First-principles data

When Cu₄W (I4/mmm, No. 139) is calculated with PBEsol+SOC (remark: doubtful), the density of states within about 0.2 eV of the Fermi level is 0.455 states/eV per atom.
We ran OFR2 on SnAlPt (F4̄3m, No. 216) and found that its density of states within about 0.2 eV of the Fermi level is 0.341 states/eV per atom and its mean Fermi velocity is 9.848 10⁵ m/s.
When PdTa₃ (Pm3̄n, No. 223) is calculated with HSE06 hybrid DFT, the density of states within about 0.2 eV of the Fermi level is 0.717 states/eV per atom, the shear modulus (Hill average) is 100.2 GPa, the Young's modulus (Hill average) is 261.3 GPa, the elastic constant C11 is 435.4 GPa, the elastic constant C12 is 115.6 GPa and the elastic constant C44 is 72.58 GPa.
When W₅HfTa₂ (Pmm2, No. 25) is calculated with r²SCAN+SOC, the density of states within about 0.2 eV of the Fermi level is 0.865 states/eV per atom.
When IrAuCu2 (R3m) (on the lattice of NiAuCu2) is calculated with BLYP, the density of states within about 0.2 eV of the Fermi level is 0.677 states/eV per atom and the mean Fermi velocity is 4.180 10⁵ m/s.
When MgAuZn2 (I4/mmm) is calculated with optB86b-vdW, the density of states within about 0.2 eV of the Fermi level is 0.228 states/eV per atom and the mean Fermi velocity is 10.21 10⁵ m/s.
We ran HSE06 hybrid DFT on VHf₂CN₂ (Cm, No. 8) and found that its density of states within about 0.2 eV of the Fermi level is 0.484 states/eV per atom.
When Cu2Sb-type AlMnGe (+2% (110) biaxial strain) is calculated with DFT-LDA, the density of states within about 0.2 eV of the Fermi level is 0.517 states/eV per atom, the spin polarisation near the Fermi level is -7.48 %, the largest spin moment on one atom is 2.215 μB, the energy relative to the unstrained cell is 9.103 meV/atom and the mean in-plane stress, positive in tension is 5.457 GPa. As measured, unstrained AlMnGe (P4/nmm) has an ordered moment of 1.4 μB (powder, for Mn, neutron diffraction).
We ran HSE12s on AlAg₅ (P6̄2m, No. 189) and found that its density of states within about 0.2 eV of the Fermi level is 0.229 states/eV per atom.
When ZnCoRe₂ (P4mm, No. 99) (lattice fixed to that of Mn₂CoZn) is calculated with r2SCAN meta-GGA, the density of states within about 0.2 eV of the Fermi level is 0.832 states/eV per atom and the mean Fermi velocity is 2.580 10⁵ m/s.
We ran DFT (PBEsol) on K₂Rb₃CsAs₂ (P3m1, No. 156) (uniaxially strained by -1% along [0001]) and found that its density of states within about 0.2 eV of the Fermi level is 0.501 states/eV per atom, its energy relative to the unstrained cell is 0.298 meV/atom and its uniaxial stress, positive in tension is -0.242 GPa.
When CrInO₂ (R3̄m, No. 166) (+1% (112̄0) biaxial strain) is calculated with DFT (PBEsol), the density of states within about 0.2 eV of the Fermi level is 0.366 states/eV per atom, the mean Fermi velocity is 2.546 10⁵ m/s, the largest spin moment on one atom is 2.458 μB, the energy relative to the unstrained cell is 2.154 meV/atom and the mean in-plane stress, positive in tension is 2.573 GPa.
We ran r2SCAN meta-GGA on ZnRh₂Ta (I4/mmm, No. 139) and found that its density of states within about 0.2 eV of the Fermi level is 0.294 states/eV per atom, its mean Fermi velocity is 6.685 10⁵ m/s, its Drude plasma energy (mean over directions) is 4.970 eV, its Drude plasma energy (in the basal plane) is 2.492 eV, its Drude plasma energy (along c) is 7.853 eV and its resistivity times mean free path, ρλ (mean over directions) is 14.07 10⁻¹⁶ Ω m².
We ran vdW-DF-cx on Pd3AgCu2 (P-3m1) and found that its density of states within about 0.2 eV of the Fermi level is 0.473 states/eV per atom.
When PtPd₅Ta₄ (Cmmm, No. 65) is calculated with MS0, the density of states within about 0.2 eV of the Fermi level is 0.610 states/eV per atom.
We ran OFR2 on ZrPdCu4 (F-43m) and found that its density of states within about 0.2 eV of the Fermi level is 0.419 states/eV per atom.